ZnMg2Te3 (Cc, #9) by DD-r²SCANH with spin-orbit coupling -> calculated band gap 3.20 eV
ordered Sn0.5Ge0.5O2 (Cmmm, #65) by DFT-HSE06 -> calculated band gap 2.63 eV
LaTe3 (Cmcm, #63) by DFT-HSE06 -> calculated band gap 0.00 eV [measured: band gap 0 eV (a metal, no gap)]
MnHg4Te4S (I-4, #82) by r²SCAN+rVV10 -> calculated band gap 0.24 eV
BaGa2Te2Se2 (Cccm) by DFT-HSE06 -> calculated band gap 1.83 eV
ordered Sn0.9375Si0.0625O2 (Fmmm, #69) by B3LYP -> calculated band gap 2.88 eV
ReV7Ca12O32 (P1, #1) by DFT-r2SCAN -> calculated band gap 0.95 eV
Sn3Be8RhSi4As16 (I-4, #82) by DFT-r2SCAN -> calculated band gap 0.00 eV
As2O3 (P21) by DFT-HSE06 -> calculated band gap 4.62 eV [measured: As2O3 (monoclinic, P21/c): band gap 4.0 eV]
Li2O (Fm-3m) by DFT-HSE06 -> calculated band gap 6.64 eV [measured: band gap 8.0 eV]
La3N2Cl3 (Cmcm) by DFT-HSE06 -> calculated band gap 2.98 eV
Fe5(PO4)4 (P-1) by DFT-HSE06 -> calculated band gap 1.07 eV